DFT results

We ran DFT-r2SCAN on Ti6Ni7Ga16N (space group Fm-3m) and found that its mean atomic volume is 13.4 Å3/atom.

When SrSbSe2F (space group #129) is calculated with vdW-DF3-opt2, the mean atomic volume is 24.0 Å3/atom.

When KZnAs (P63/mmc) is measured, the volume is 26.43 Å³/atom (diffraction). We ran r2SCAN+rVV10 on KZnAs (space group #194) and found that its mean atomic volume is 25.7 Å3/atom.

When NiFeV4O12 (space group #5) is calculated with DFT-r2SCAN, the mean atomic volume is 13.1 Å3/atom.

In the lab, LaP2 (Cc) shows a volume of 22.77 Å³/atom (diffraction). When LaP2 (space group #9) is calculated with DFT-r2SCAN, the mean atomic volume is 23.3 Å3/atom.

When GeSiTe3 (space group #14) is calculated with DFT-r2SCAN, the mean atomic volume is 36.4 Å3/atom.

We ran r2SCAN+rVV10 on zinc-blende BePo and found that its mean atomic volume is 25.0 Å3/atom.

We ran DFT-r2SCAN on CePd2As2 (space group #139) and found that its mean atomic volume is 19.2 Å3/atom.